Computed values

DFT-PBE run on HgTiNSb (space group P3m1) (remark: doubtful) finished: cell length a = 4.322 Å, length of lattice vector c = 6.004 Å
r²SCAN+D3(BJ) run on W5S6Se4 (space group Cm) finished: cell length a = 15.82 Å, b lattice parameter = 3.223 Å, length of lattice vector c = 11.20 Å, crystallographic density Dx = 8.310 g cm⁻³, mean NN distance = 2.435 Å, conventional unit-cell parameter β = 92.05 deg
DFT-PBEsol run on In5Ga3Te8 (space group C2), -0.8% biaxial strain in the (100) plane finished: cell length a = 11.61 Å, b lattice parameter = 6.905 Å, length of lattice vector c = 11.57 Å, crystallographic density Dx = 6.459 g cm⁻³, mean NN distance = 2.805 Å, minimum distance from In to its nearest neighbors = 2.801 Å
DFT-PBE run on Mg4RhNi6P6 (space group Im-3m) finished: cell length a = 7.640 Å
DFT-PBE run on Ta3NbO10 (space group Pmm2), -1% biaxial strain in the (100) plane finished: cell length a = 3.865 Å, b lattice parameter = 7.347 Å, length of lattice vector c = 6.172 Å, crystallographic density Dx = 7.541 g cm⁻³, mean NN distance = 1.936 Å, minimum distance from Nb to its nearest neighbors = 1.915 Å
DFT-PBE run on Li2TaVO6 (space group R3) finished: cell length a = 5.105 Å, length of lattice vector c = 13.70 Å, crystallographic density Dx = 5.506 g cm⁻³, mean NN distance = 1.865 Å, minimum distance from Ta to its nearest neighbors = 1.880 Å, distance from tantalum to the furthest atom in its first coordination sphere = 1.880 Å
DFT-PBEsol run on NbWS4, sheet finished: cell length a = 3.233 Å, b lattice parameter = 5.614 Å, mean NN distance = 2.411 Å, thickness between the outermost atoms = 3.130 Å
DFT-PBEsol run on CoPd (space group P3m1), +0.75% uniaxial strain along [1-100] finished: cell length a = 2.658 Å, length of lattice vector c = 16.76 Å, crystallographic density Dx = 10.76 g cm⁻³, mean NN distance = 2.537 Å, minimum distance from Pd to its nearest neighbors = 2.574 Å, distance from palladium to the furthest atom in its first coordination sphere = 2.816 Å
DFT-PBEsol run on Ag3In3AuSb (space group Pmm2) finished: cell length a = 4.197 Å, b lattice parameter = 9.087 Å, length of lattice vector c = 4.415 Å, crystallographic density Dx = 9.731 g cm⁻³, mean NN distance = 2.868 Å
DFT-r2SCAN run on Sr2HfTiO6 (space group P4/mmm), at 12 GPa finished: cell length a = 3.950 Å, length of lattice vector c = 7.839 Å, crystallographic density Dx = 6.758 g cm⁻³, mean NN distance = 2.099 Å, minimum distance from Hf to its nearest neighbors = 1.975 Å, distance from hafnium to the furthest atom in its first coordination sphere = 2.032 Å
DFT-PBE run on Pd2SiGe (space group P2_1), -2% uniaxial strain along [010] finished: cell length a = 5.000 Å, b lattice parameter = 4.628 Å, length of lattice vector c = 5.523 Å, crystallographic density Dx = 8.209 g cm⁻³, mean NN distance = 2.484 Å, minimum distance from Pd to its nearest neighbors = 2.424 Å
DFT-PBE run on NaBiTe2 (space group P4/mmm) finished: cell length a = 4.549 Å, length of lattice vector c = 6.236 Å, crystallographic density Dx = 6.269 g cm⁻³, mean NN distance = 3.118 Å
DFT-PBE run on NaInS2 (space group R-3m), -1.2% biaxial strain in the (0001) plane finished: cell length a = 3.804 Å, length of lattice vector c = 20.26 Å, crystallographic density Dx = 3.962 g cm⁻³, mean NN distance = 2.713 Å, minimum distance from In to its nearest neighbors = 2.651 Å, distance from indium to the furthest atom in its first coordination sphere = 2.651 Å; vs lab value: unstrained NaInS2 (R-3m): a = 3.803, c = 19.89 Å (powder, X-ray diffraction)
DFT-PBE run on Ga2NAs (space group R3m), -0.75% uniaxial strain along [1-100] finished: cell length a = 3.618 Å, length of lattice vector c = 18.30 Å, crystallographic density Dx = 5.457 g cm⁻³, mean NN distance = 2.113 Å, minimum distance from Ga to its nearest neighbors = 1.967 Å, distance from gallium to the furthest atom in its first coordination sphere = 2.168 Å
PBE+D3(BJ) run on HfSnS2Se2 (space group Pm) finished: cell length a = 5.976 Å, b lattice parameter = 3.669 Å, length of lattice vector c = 6.543 Å, crystallographic density Dx = 6.012 g cm⁻³, mean NN distance = 2.582 Å, conventional unit-cell parameter β = 90.88 deg
DFT-r2SCAN run on Ag2CO3 (silver(I) carbonate) (space group C2/m), at 7.5 GPa finished: cell length a = 9.034 Å, b lattice parameter = 5.195 Å, length of lattice vector c = 6.378 Å, crystallographic density Dx = 6.669 g cm⁻³, mean NN distance = 1.663 Å, minimum distance from O to its nearest neighbors = 1.289 Å; vs lab value: Ag2CO3 (P21/m) at ambient pressure: density 6077 kg/m³ (298 K)
DFT-PBE run on CdHgBe3Se5 (space group Imm2), -2.4% uniaxial strain along [100] finished: cell length a = 3.780 Å, b lattice parameter = 3.878 Å, length of lattice vector c = 29.40 Å, crystallographic density Dx = 5.663 g cm⁻³, mean NN distance = 2.343 Å, minimum distance from Hg to its nearest neighbors = 2.667 Å
DFT-PBEsol run on chalcopyrite copper gallium selenide, +0.5% uniaxial strain along [110] finished: cell length a = 5.583 Å, length of lattice vector c = 11.04 Å, crystallographic density Dx = 5.620 g cm⁻³, mean NN distance = 2.395 Å, minimum distance from Ga to its nearest neighbors = 2.434 Å, distance from gallium to the furthest atom in its first coordination sphere = 2.436 Å; vs lab value: unstrained CuGaSe2 (I-42d): a = 5.618 Å; unstrained CuGaSe2 (chalcopyrite, I-42d): density 5.56 g/cm³
PBE+U run on LiCu2CrO3 (space group P4_2/mnm) finished: cell length a = 9.237 Å, length of lattice vector c = 3.719 Å
DFT-PBE run on R8 silicon, -2% biaxial strain in the (0001) plane finished: cell length a = 9.252 Å, length of lattice vector c = 5.733 Å, crystallographic density Dx = 2.634 g cm⁻³, mean NN distance = 2.345 Å, minimum distance from Si to its nearest neighbors = 2.345 Å, distance from silicon to the furthest atom in its first coordination sphere = 2.413 Å; vs lab value: unstrained Si (Fd-3m): density 2.3 g/cm³ (298 K, rounded value)
DFT-PBEsol run on KO3Br (space group R3m) finished: cell length a = 5.927 Å, length of lattice vector c = 8.206 Å, crystallographic density Dx = 3.333 g cm⁻³, mean NN distance = 1.915 Å; vs lab value: a = 6.02, c = 8.16 Å (G0_7 type), density 3.27 g/cm³ (hexagonal, 298 K)
DFT-PBEsol run on Hg4SeTe3 (space group R3m), -3% biaxial strain in the (0001) plane finished: cell length a = 4.411 Å, length of lattice vector c = 45.63 Å, crystallographic density Dx = 8.189 g cm⁻³, mean NN distance = 2.732 Å, minimum distance from Se to its nearest neighbors = 2.636 Å, distance from selenium to the furthest atom in its first coordination sphere = 2.686 Å
DFT-PBEsol run on AgBSi (space group P6_3/mmc) finished: cell length a = 3.430 Å, length of lattice vector c = 8.097 Å, crystallographic density Dx = 5.907 g cm⁻³, mean NN distance = 2.264 Å
DFT (LDA) run on WGeSi (space group Cm) finished: cell length a = 12.14 Å, b lattice parameter = 4.578 Å, length of lattice vector c = 4.583 Å, crystallographic density Dx = 11.34 g cm⁻³, mean NN distance = 2.593 Å, conventional unit-cell parameter β = 101.0 deg
DFT-PBE run on Nb2Co3Ag (space group R-3m), -0.5% uniaxial strain along [1-100] finished: cell length a = 4.838 Å, length of lattice vector c = 12.61 Å, crystallographic density Dx = 9.139 g cm⁻³, mean NN distance = 2.568 Å, minimum distance from Nb to its nearest neighbors = 2.815 Å, distance from niobium to the furthest atom in its first coordination sphere = 3.096 Å
DFT-PBEsol run on Hf2ZrTiN4 (space group P2/m), -1% biaxial strain in the (001) plane finished: cell length a = 5.398 Å, b lattice parameter = 3.126 Å, length of lattice vector c = 5.492 Å, crystallographic density Dx = 10.48 g cm⁻³, mean NN distance = 2.207 Å, minimum distance from Hf to its nearest neighbors = 2.203 Å
DFT-PBEsol run on orthorhombic Ni3Sn2, +1% biaxial strain in the (001) plane finished: cell length a = 7.131 Å, b lattice parameter = 5.199 Å, length of lattice vector c = 8.000 Å, crystallographic density Dx = 9.262 g cm⁻³, mean NN distance = 2.519 Å, minimum distance from Ni to its nearest neighbors = 2.483 Å; vs lab value: Ni3Sn2 (Pnma): a = 7.121, b = 5.193, c = 8.145 Å (powder XRD, on the paper's own axes)
DFT-PBEsol run on Ag5Cl4Br (space group I4/mmm) finished: cell length a = 3.899 Å, length of lattice vector c = 27.33 Å, crystallographic density Dx = 6.082 g cm⁻³, mean NN distance = 2.696 Å
DFT-PBE run on PbSn (space group I-4m2) finished: cell length a = 6.117 Å, length of lattice vector c = 3.306 Å, crystallographic density Dx = 8.749 g cm⁻³, mean NN distance = 3.168 Å, minimum distance from Pb to its nearest neighbors = 3.168 Å, distance from lead to the furthest atom in its first coordination sphere = 3.306 Å
DFT-PBEsol run on NbTeF2 (space group P4/mmm), +1.2% biaxial strain in the (001) plane finished: cell length a = 4.092 Å, length of lattice vector c = 5.368 Å, crystallographic density Dx = 4.775 g cm⁻³, mean NN distance = 2.206 Å, minimum distance from Nb to its nearest neighbors = 2.046 Å, distance from niobium to the furthest atom in its first coordination sphere = 2.046 Å
DFT-PBEsol run on HfZr3O8 (space group Amm2) finished: cell length a = 3.579 Å, b lattice parameter = 7.155 Å, length of lattice vector c = 10.33 Å, crystallographic density Dx = 7.285 g cm⁻³, mean NN distance = 2.071 Å, minimum distance from Zr to its nearest neighbors = 2.074 Å
DFT-PBEsol run on HfWTi2O8 (space group Pmm2), +0.75% biaxial strain in the (001) plane finished: cell length a = 3.990 Å, b lattice parameter = 6.429 Å, length of lattice vector c = 8.116 Å, crystallographic density Dx = 4.675 g cm⁻³, mean NN distance = 1.883 Å, minimum distance from Ti to its nearest neighbors = 1.786 Å